Li5AgO2S (P4/mmm), +0.75% uniaxial strain along [100] / GGA-PBEsol (remark: doubtful) / electron effective mass m* 0.74 m_0
HfNiSi (F-43m) / GGA-PBEsol / formation energy -0.84 eV atom⁻¹
GaN, P = 4 GPa / r2SCAN meta-GGA / calculated E_g 2.67 eV; vs measured: GaN (2H, P63mc) at ambient pressure: band gap 3.39 eV (direct)
ZnGaInO4 (R3m) / GGA-PBEsol / electron effective mass m* 0.19 m_0; vs measured: ZnGaInO4 (R-3m): electron mass 0.2 m_e (Seebeck coefficient against carrier density)
Zr3S2Se4, sheet, on the lattice of Sn3S2Se4 / GGA-PBEsol (remark: doubtful) / ionization potential 5.86 eV
GaIn2ScO6 (R3) / r2SCAN meta-GGA (remark: doubtful) / direction-averaged hole mass m_h (harmonic mean) 1.647 m_0
Fe3Ta7B8 (P6/mmm) / GGA-PBE / volume 11.0 Å³/atom; vs measured: volume 10.86 Å³/atom (295 K, diffraction)
Al5InN5Sb (P3m1) / GGA-PBEsol (remark: doubtful) / mean density of states in a window of roughly ±0.4 eV centred on E_F 0.135 states/eV per atom
GaInBAs3 (P3m1) / GGA-PBEsol / density ρ 5.453 g cm⁻³ / mean nearest-neighbour distance 2.302 Å / cell length a 3.890 Å / c lattice constant 9.763 Å / d_avg (As site to first-shell neighbours) 2.382 Å
GeBi2Te4 (R-3m), -3% biaxial strain in the (0001) plane, other dimensions held / rVV10 (remark: without LO-TO splitting) / ω_max(Γ) 151 cm-1; vs measured: unstrained GeBi2Te4 (R-3m): highest zone-centre phonon 159.8 cm⁻¹ (single crystal, 4 K, Raman scattering)
InCl3, two-dimensional structure, at the lattice parameters of InBr3 / HSE06@PBE / calculated direct gap E_g,dir 4.894 eV
ordered Hf0.5Ti0.5O2 (P21), -0.75% (001) biaxial strain / GGA-PBEsol / volume 10.3 Å³/atom
CaCuF4 (I4/mcm) / GGA-PBE (remark: doubtful) / direction-averaged hole mass m_h (harmonic mean) 8.942 m_0
PbZrSr2O6 (P4/mmm) / MACE-MPA-0 (machine-learned potential) / Hill shear modulus 69.55 GPa / Young's modulus (Voigt–Reuss–Hill average) 177.3 GPa / c11 220.3 GPa / c12 105.0 GPa / c13 67.55 GPa / c33 258.5 GPa
Sr3NP (Pm-3m) / GGA-PBEsol / lowest Γ-point phonon frequency excluding acoustic modes (imaginary reported as negative) 42.22 cm-1
PbS (Fm-3m), at the lattice parameters of PbSe / DFT-LDA / Poisson's ratio ν_H in the Hill approximation 0.207; vs measured: unstrained PbS (Fm-3m): Poisson's ratio 0.27 (295 K, Voigt-Reuss-Hill average of measured elastic constants)
CrNb3Hf3N7 (Cm) / DFT-LDA / formation energy -1.66 eV atom⁻¹
cubic MgNaF3 / PBE+D3(BJ) / bulk elastic modulus 76 GPa; vs measured: MgNaF3 (Pnma): bulk modulus 75.6 GPa (single crystal, Brillouin scattering)
BiSbS3, two-dimensional structure / GGA-PBEsol (remark: doubtful) / ionization potential 6.09 eV
YScSi2O7 (C2), -1.5% biaxial strain in the (001) plane / GGA-PBE / cell length a 6.649 Å / length of lattice vector b 8.644 Å / c lattice constant 4.801 Å / density ρ 3.708 g cm⁻³ / mean nearest-neighbour distance 1.735 Å / d_min(Sc–first shell) 2.106 Å
ZrHf2C2N (P3m1) / PET-OMat-S (machine-learned potential) / volume 12.4 Å³/atom
SrCa6Sn (P4/mmm) / GGA-PBEsol / volume 36.4 Å³/atom
ScGaN2 (P4/mmm), on the lattice of ScAlN2 / GGA-PBEsol / lowest Γ-point phonon frequency excluding acoustic modes (imaginary reported as negative) 151.3 cm-1
Sr2N (R-3m), +1.6% uniaxial strain along [0001] / GGA-PBEsol (remark: without LO-TO splitting) / ω_max(Γ) 358 cm-1
ordered ZrS1.5Se0.5, two-dimensional structure, +1.6% in-plane biaxial strain / LDA+SOC / calculated E_g 0.81 eV
Ni4PtCo2Fe (P-4m2) / MACE-MPA-0 (machine-learned potential) / volume 11.7 Å³/atom
ordered ZnS0.5Se0.5 (P-4m2) / GGA-PBEsol / direction-averaged hole mass m_h (harmonic mean) 0.293 m_0
GeTiCSn (Pmm2), -0.5% (001) biaxial strain / GGA-PBE / mean density of states in a window of roughly ±0.2 eV centred on E_F 0.608 states/eV per atom / energy relative to the unstrained structure 0.252 meV per atom / mean biaxial stress (tension positive) -0.451 GPa
In4ScLa3 (I4mm) / WC / total DOS at the Fermi energy 1.055 states/eV per atom
WAs2 (C2/m), -1.5% uniaxial strain along [100] / GGA-PBE / volume 17.2 Å³/atom
B20 MnSi, -2.4% (001) biaxial strain / GGA-PBEsol / density ρ 6.325 g cm⁻³ / mean nearest-neighbour distance 2.247 Å / d_min(Mn–first shell) 2.247 Å / distance from manganese to the furthest atom in its first coordination sphere 2.770 Å / lattice strain perpendicular to the (001) planes 1.558 %; vs measured: unstrained MnSi (P213): density 5.9 g/cm³ (given as specific gravity)
ordered Li3Cd0.5Zn0.5 (R-3m), -2.4% (0001) biaxial strain / GGA-PBEsol / cell length a 4.448 Å / c lattice constant 22.66 Å / density ρ 2.816 g cm⁻³ / mean nearest-neighbour distance 2.711 Å / d_min(Li–first shell) 2.696 Å / distance from lithium to the furthest atom in its first coordination sphere 3.208 Å